LiMgPdSn-type TiFeCoSn: theory against experiment

Lattice constant a
- expt.: 6.069 Å (polycrystal, 295 K, powder XRD)
- calculated, DFT-PBEsol: 5.985 Å